First-principles data

orthorhombic NiTe5 in Cmmm (at 1.5 GPa) was studied in r²SCAN+rVV10, where its volume equals 27.8 Å³/atom.
MgCdSeS in Pmm2 was studied in HSE06, where its longest Se bond length in the first coordination shell equals 2.800 Å.
MoRhNi in P63/mmc (on the lattice of TaRhNi) was studied in LDA, where its density of electronic states g(E) within roughly 0.2 eV on either side of the Fermi level equals 1.827 states/eV per atom and its maximum local spin moment equals 0.000 μB.
Within HSE06, orthorhombic InGa2AuAs4 in Pmm2 is found to have a calculated bandgap energy of 0.00 eV.
trigonal Al6N5As in P31m was studied in PBEsol, where its formation energy from the elements equals -1.15 eV per atom.
Within r2SCAN, hexagonal Mg3CuAl3Ge2 in P-62m is found to have a phonon-limited basal-plane resistivity at 300 K of 22.86 μΩ cm, a phonon-limited electrical resistivity ρc at 300 K of 19.83 μΩ cm, a λ of 0.420 and an average distance an electron travels between collisions at 300 K of 8.768 nm.
VWGe2Si2 in P4mm was studied in PET-OMAD-S (machine-learned potential), where its C44 equals 149.5 GPa, its polycrystalline Poisson's ratio ν (Hill average) equals 0.194, its vL (polycrystal) equals 6.375 km/s, its aggregate shear-wave velocity VS equals 3.926 km/s and its Debye temperature from elastic constants equals 538.1 K.
tetragonal NaCuC2 in P4/mmm was studied in SG4 (remark: doubtful), where its ⟨ε∞⟩ equals 4.743 and its long-wavelength index of refraction (isotropic average) equals 2.178.
tetragonal Ti2WPd in P4/mmm was studied in MACE-MPA-0 (machine-learned potential), where its GH equals 62.46 GPa, its Young's modulus (Voigt–Reuss–Hill average) equals 165.7 GPa, its C11 equals 230.4 GPa, its C12 equals 118.0 GPa, its C13 equals 117.0 GPa and its C33 equals 267.1 GPa.
Within PBEsol, tetragonal Ca4BiSe2I in I4/mmm (remark: without LO-TO splitting) is found to have a highest-frequency Γ mode without LO–TO splitting of 211 cm⁻¹.
rhombohedral ScAuO2 in R-3m was studied in PET-OMat-S (machine-learned potential), where its lowest optical phonon frequency at Γ (imaginary shown as negative) equals 100.8 cm⁻¹, its mean phonon thermal conductivity κph at a temperature of 300 K equals 14.00 W m⁻¹ K⁻¹, its lattice thermal conductivity κ⊥ (normal to c) at 300 K equals 10.92 W m⁻¹ K⁻¹, its lattice thermal conductivity κL along c at 300 K equals 20.16 W m⁻¹ K⁻¹ and its isotropic average of the lattice thermal conductivity tensor at 300 K in the absence of isotopic disorder equals 14.00 W m⁻¹ K⁻¹.
rhombohedral Pb3ZnSe3Te in R3m was studied in r²SCAN+rVV10, where its formation energy from the elements equals -0.54 eV per atom.
Within r2SCAN, rhombohedral SrMg2Pd in R3m is found to have a density of 3.717 g/cm³, a ⟨dNN⟩ of 2.864 Å, a lattice constant a of 4.693 Å, a cell parameter along the c axis of 17.05 Å and a mean Pd-site bond distance (CN = 7) of 2.837 Å.
Experiment gives unstrained NiGe (Pnma) a volume of 13.40 Å³/atom (diffraction). orthorhombic nickel germanide in Pnma (+1.5% uniaxial strain along [010]) was studied in r2SCAN, where its volume equals 13.3 Å³/atom.
hexagonal NbWGe in P-62m was studied in PET-OMAD-S (machine-learned potential) (remark: without LO-TO splitting), where its highest-frequency Γ mode without LO–TO splitting equals 312 cm⁻¹.
Within GFN1-xTB (tight binding), tetragonal lead diselenide in I4/mcm (-0.75% uniaxial strain along [100]) (remark: without LO-TO splitting) is found to have a highest-frequency Γ mode without LO–TO splitting of 302 cm⁻¹.